cubic ordered Sn0.5Ge0.5Se [No. 198] | r²SCANh (remark: without LO-TO splitting) | highest-frequency Γ mode without LO–TO splitting 214 cm⁻¹
monoclinic Ti2PoO6 [No. 5] | r²SCANh (remark: without LO-TO splitting) | highest-frequency Γ mode without LO–TO splitting 754 cm⁻¹
trigonal MgGa(CN2)N [No. 156] | r²SCANh (remark: without LO-TO splitting) | highest-frequency Γ mode without LO–TO splitting 2349 cm⁻¹
tetragonal ordered Hf0.125Zr0.875O2 [No. 119] | r2SCAN (remark: without LO-TO splitting) | highest-frequency Γ mode without LO–TO splitting 717 cm⁻¹
CdTiO3 [Pnma] | r²SCANh (remark: without LO-TO splitting) | highest-frequency Γ mode without LO–TO splitting 799 cm⁻¹ [measured: CdTiO3 (R-3): highest zone-centre phonon 694 cm⁻¹ (powder, Raman spectroscopy)]
KNa2Pb3Mg3In3Se12 [P2/m] | r2SCAN (remark: without LO-TO splitting) | highest-frequency Γ mode without LO–TO splitting 216 cm⁻¹
hexagonal SiC (silicon carbide) [No. 194] | r²SCANh (remark: without LO-TO splitting) | highest-frequency Γ mode without LO–TO splitting 908 cm⁻¹ [measured: SiC (3-layer polytype, F-43m): highest zone-centre phonon 795 cm⁻¹ (Raman)]
monoclinic BaTa2O6 (barium metatantalate) [No. 12] | r²SCANh (remark: without LO-TO splitting) | highest-frequency Γ mode without LO–TO splitting 864 cm⁻¹